When rhombohedral zinc indium gallium oxide (Zn3InGaO6) (space group R3m) (+1.2% axial strain in the [1-100] direction) is calculated with DFT-PBEsol, the CBM effective mass is 0.18 m_e. As measured, unstrained Zn3InGaO6 (R-3m) has an electron mass of 0.2 m_e (Seebeck coefficient against carrier density). When orthorhombic calcium magnesium hydride (CaMg3H8) (space group Immm) (P = 4.5 GPa) is calculated with GLLB-SC, the CBM effective mass is 0.63 m_e.